Formula; Space group; Functional; Bulk modulus B0 [GPa]; experimental value
V5B6 (vanadium boride); Cmmm, No. 65; PBEsol; 293; -
SmTh3N4 (samarium thorium nitride); Pm-3m, No. 221; r²SCAN; 181; -
Li3MgMnN3 (lithium magnesium manganese nitride); R-3, No. 148; r²SCAN; 91; -
CaCoTiP3O12; R3c, No. 161; r2SCAN+U; 135; -
Ba4Pd3Cu; Pmm2; r2SCAN+rVV10; 32; -
MgZrB2O6; R-3, No. 148; r²SCAN; 149; -
HgO; I4/mmm; r²SCAN; 130; HgO (Pnma): bulk modulus 44 GPa (powder, high-pressure X-ray diffraction)
Tl3TaTe4; I-43m; r²SCAN; 19; -
Mn-Co-Ga compound MnCo5Ga2; P4/mmm, No. 123; r²SCAN; 188; -
Ca3SnSe4 (calcium tin selenide); Pmmm, No. 47; r2SCAN+rVV10; 54; -
Cd2TeSe; R3m, No. 160; r2SCAN+rVV10; 47; -
MnWN2 (manganese tungsten nitride); Pbcm, No. 57; r²SCAN; 267; -